First-principles data

Compound & Symmetry & System & Method & Remark & Static dielectric constant κ & measured \\
\hline
cubic double perovskite NbAlSr$_2$O$_6$ & - & - & B3LYP & - & 30.1 & static permittivity 19 (ceramic, at 8.3 GHz, sintered in oxygen) \\
calcite CaCO$_3$ & R$\bar{3}$c, #167 & - & r²SCAN0 & - & 7.8 & static permittivity 8 (calcite) \\
chalcopyrite GaCuS$_2$ & - & - & PBE0 & - & 8.6 & static permittivity 7.6 \\
stibnite Sb$_2$S$_3$ & Pnma, #62 & - & PBEsol & - & 70.6 & static permittivity 15 (stibnite, in the basal plane, 298 K, at 1 kHz) \\
orthorhombic YFeO3 & Pnma & - & r²SCAN+U, with HSE06's ε∞ & - & 24.2 & - \\
cubic BAs & F-43m & - & r²SCAN+rVV10 & - & 9.4 & - \\
wurtzite CdSe & - & - & B3LYP & - & 10.4 & static permittivity 9.53 (single crystal, 300 K, component for shear acoustic mode) \\
YAP (AlYO$_3$) & - & - & B3LYP & - & 17.6 & static permittivity 16 (orthorhombic, at 1 MHz) \\
rhombohedral B4C & R-3m & - & HSE06 & - & 8.1 & static permittivity 10 (rhombohedral) \\
cubic MoAg$_2$O$_4$ & - & - & PBEsol & - & 11.3 & static permittivity 8.1 (polycrystal, microwave permittivity) \\
galena (PbS) & Fm$\bar{3}$m, #225 & - & HSEsol & - & 218.0 & static permittivity 170 \\
chalcopyrite CdGeP$_2$ & - & - & B3LYP & - & 13.0 & static permittivity 12.02 (chalcopyrite) \\
Nb$_2$Mn$_4$O$_9$ & P$\bar{3}$c1, #165 & - & r²SCAN+D3, with HSE06's ε∞ & D3 may have made this false & 18.9 & static permittivity 16 (at microwave frequency) \\
rock-salt MgS & Fm$\bar{3}$m, #225 & - & r2SCAN & - & 14.5 & static permittivity 11 (rock salt) \\
rock-salt TmTe & Fm$\bar{3}$m, #225 & valence configuration includes 4f & PBE+U & - & 14.7 & static permittivity 7.2 \\
La2MgTiO6 & P21/c & - & RPBE & - & 41.3 & static permittivity 29 (ceramic, microwave frequency) \\